Tl (Im-3m), (111) surface, 5.7 Å film | DFT (PBEsol) | E_vac − E_F: 3.76 eV; vs measured: Tl (β, Im-3m): work function = 3.78 eV (polycrystal, 533 K, photoemission)
HfZrO4 (100) surface (Pmmn), 5.3 Å thick film | DFT-LDA | E_surf: 2.05 J m⁻²
Hf2ZrSnO8 (Cm) | optB88-vdW | calculated electronic band gap: 3.32 eV
Al2TeSe, Va_Te (q = 0) defect in a sheet, 36-atom supercell | r2SCAN meta-GGA | height difference Δz between the highest and lowest atoms: 5.322 Å | mean outward displacement of first-shell atoms from the defect site: -0.373 Å | largest displacement magnitude among host-lattice atoms: 0.465 Å
MnFeGaAs (001) surface (P2_1), 14.0 Å thick film | SevenNet-0 (machine-learned potential) | E_surf: 0.89 J m⁻²
BaAl2P2 (11-20) surface (P6_3/mmc), 4.0 Å thick film | BLYP | E_surf: 0.35 J m⁻²
HfSi2N4 (Pm), Va_N (q = 0) defect (site 8 of 8), 28-atom supercell | DFT (PBE) (remark: doubtful) | net spin magnetisation per cell: 0.500 μ_B | highest spin moment of any atom: 0.132 μ_B
LiSbSn2O6 (R3), Va_Sn (q = 0) defect (site 2 of 2), relative to the pure elements, supercell of 30 atoms | WC (remark: doubtful: it includes the strain energy of another functional's geometry) | E_form: 2.57 eV
CrFeCoZn (F-43m) | MACE-MPA-0 (machine-learned potential) | volume per atom: 12.6 Å^3/atom
Ga2AlP2Sb, (11-20) film, about 8 Å thick (on the ordered crystal's own axes), with Bi for the outermost Sb | HSE06@PBE | ionization potential (IP): 5.13 eV
AgCuIn4 (Cmme) | DFT (PBEsol) | density of states N(E) averaged over approximately E_F ± 0.4 eV: 0.351 states/eV per atom
In4GaAl2P7 (R3m) | DFT (PBEsol) | calculated max. energy gap near E_F: 0.833 eV | calculated gap between the highest occupied and lowest unoccupied levels: 0.833 eV
In2GaP3 (P3m1), Si_P defect (site 5 of 6), Si doping level: 16.7% | DFT (PBEsol) (remark: doubtful) | net spin magnetisation per cell: 0.097 μ_B | highest spin moment of any atom: 0.029 μ_B
In8O11N (P1), far pair | DFT-LDA | net spin magnetisation per cell: 2 μ_B | highest spin moment of any atom: 0.549 μ_B
LuInScAlO6 (R3), Al_Sc (q = 0) defect, 40-atom supercell | DFT (PBEsol) | calculated max. energy gap near E_F: 3.275 eV | calculated gap between the highest occupied and lowest unoccupied levels: 3.275 eV
MoP (P-6m2), (11-20) surface, 6.4 Å film | SevenNet-l3i5 (machine-learned potential) | E_surf: 1.74 J m⁻²
CdZnSSe (P3m1) | HSE06@PBE | calculated max. energy gap near E_F: 1.500 eV | calculated gap between the highest occupied and lowest unoccupied levels: 1.500 eV; vs measured: Cd0.5Zn0.5S0.5Se0.5 (wurtzite, P63mc): band gap = 2.45 eV (film, 300 K, optical transmission)
Ga5AlSb4As2 (C2) | MACE-MPA-0+D3(BJ) (machine-learned potential) | shear modulus (VRH average): 27.94 GPa | VRH Young's modulus: 72.13 GPa | maximum phonon frequency at Γ (simulation cell): 327.0 1/cm | formation energy referenced to the C222 phases of Ga5AlSb6 and Ga5AlAs6: 14.89 meV atom⁻¹ | ν_H: 0.291 | estimated Vickers hardness (empirical correlation): 4.219 GPa
Ca2TiSnO6 (P4/mmm) | DFT-LDA (remark: doubtful: it includes the strain energy of another functional's geometry) | E_form: -2.93 eV per atom
WMoSTe3 (P3m1), S_W (q = 0) defect, relative to the pure elements, supercell of 24 atoms | r2SCAN meta-GGA (remark: doubtful: it includes the strain energy of another functional's geometry) | E_form: 4.57 eV
Li2NaHg (Fm-3m) | r2SCAN meta-GGA | density of states N(E) averaged over approximately E_F ± 0.4 eV: 0.435 states/eV per atom
MgCdZn2O4 (010) surface (Amm2), 11.8 Å thick film | vdW-DF | E_vac − E_F: 5.22 eV
hexagonal Na2CO3 | rSCAN | calculated electronic band gap: 3.96 eV
MnFeNi2 (I-4m2), (100) surface, 3.5 Å film | DFT-LDA (remark: not the ground state) | density of states N(E) averaged over approximately E_F ± 0.2 eV: 1.378 states/eV per atom | spin polarization near E_F: -63.45 % | highest spin moment of any atom: 3.713 μ_B
Ba2ZrSnO6 (Fm-3m), Al substituting for Sn, 1 in 4 | r2SCAN meta-GGA | net spin magnetisation per cell: 1 μ_B | highest spin moment of any atom: 0.115 μ_B
GeSi6C (Pm) | GFN1-xTB (tight binding) | density of states N(E) averaged over approximately E_F ± 0.4 eV: 0.127 states/eV per atom
AuAg (010) surface (Pmmn), 12.1 Å thick film | DFT (PBEsol) | mean nearest-neighbor separation: 2.842 Å | distance between the top and bottom atomic planes of the slab: 10.14 Å | shortest interatomic distance: 2.829 Å
SnGeSi2O8 (C2) | r2SCAN meta-GGA (remark: doubtful: it includes the strain energy of another functional's geometry) | E_form: -2.32 eV per atom
tetragonal ZrO2 (100) surface, 7.2 Å thick film | DFT (PBE) | ionization potential (IP): 5.83 eV
HgZn7SeS7 (Pm) | SevenNet-l3i5 (machine-learned potential) | B_0: 63 GPa
GaP (P3m1) | DFT-LDA | calculated max. energy gap near E_F: 1.258 eV | calculated gap between the highest occupied and lowest unoccupied levels: 1.258 eV; vs measured: GaP (cubic, F-43m): band gap = 2.26 eV (300 K)
LuYTa2O8 (C2), N_O defect (site 1 of 4), N doping level: 6.25% | DFT (PBEsol) | calculated max. energy gap near E_F: 3.044 eV | calculated gap between the highest occupied and lowest unoccupied levels: 0.468 eV